First-principles data

Compound, Space group, Theory, Volume [Å³/atom], measured
Li3Ni3Sn2, "R3m, No. 160", r2SCAN meta-GGA, 13.7, -
Li5Pd6Ge, Cmmm, r2SCAN meta-GGA, 13.1, -
AlHTe, "P1, No. 1", r2SCAN+rVV10, 26.2, -
TiSn2, "I4/mcm, No. 140", r2SCAN meta-GGA, 23.3, -
Li3TlTiS4, "P-43m, No. 215", r2SCAN+rVV10, 24.9, -
K2TlAl3F12, "R-3m, No. 166", r2SCAN meta-GGA, 14.4, -
Li2MnSn3O8, "R-3m, No. 166", r2SCAN+U, 12.4, -
Sr6Ag3N, "P21/c, No. 14", r2SCAN meta-GGA, 32.9, -
Ta2VSi6, "C222, No. 21", r2SCAN meta-GGA, 13.8, -
C12H10CoN8, P-1, r2SCAN+rVV10, 10.0, -
Ba6Y2Co4O15, "P2/c, No. 13", r2SCAN+U, 16.2, -
NH4CaCl3, Pmc21, r2SCAN meta-GGA, 16.5, -
HfTa2, "P63/mmc, No. 194", r2SCAN meta-GGA, 19.7, -
La4CuN, "Pmmn, No. 59", r2SCAN meta-GGA, 29.7, -
Nb2Co2Zn, "P4/mbm, No. 127", r2SCAN meta-GGA, 14.3, -
Sr2MgIn, "Cmcm, No. 63", r2SCAN meta-GGA, 34.8, -
Fe15Ir, "Pm-3m, No. 221", r2SCAN meta-GGA, 12.0, -
K3Er3ZrS8, "R-3m, No. 166", r2SCAN+rVV10, 25.9, -
Zr3C2Bi, "P63/mmc, No. 194", r2SCAN meta-GGA, 16.8, -
Ba4Pd2Ag5, P2/m, r2SCAN meta-GGA, 29.6, -
SrAgScSe3, "C2/m, No. 12", r2SCAN meta-GGA, 24.6, -
wurtzite MnO, -, r2SCAN+U, 13.3, volume 13.26 Å³/atom (diffraction)
VWN, P4/nmm, r2SCAN meta-GGA, 11.1, -
GdCrI6, "C2, No. 5", r2SCAN+U+rVV10, 39.0, -
CePu2O4, "Fd-3m, No. 227", r2SCAN+U, 18.0, -
YScOSe2, "P4/nmm, No. 129", r2SCAN meta-GGA, 20.7, -
Sr4PbO6, "R-3c, No. 167", r2SCAN meta-GGA, 16.1, -
V3CrPd12, P4/mmm, r2SCAN meta-GGA, 14.7, -
Sc5RuAl2, "Pbam, No. 55", r2SCAN meta-GGA, 20.1, -
CaLuAl3O7, P21, r2SCAN meta-GGA, 12.2, -
W2Mo9, C2/m, r2SCAN meta-GGA, 15.7, -
RbCaBiI6, P312, r2SCAN+rVV10, 46.8, -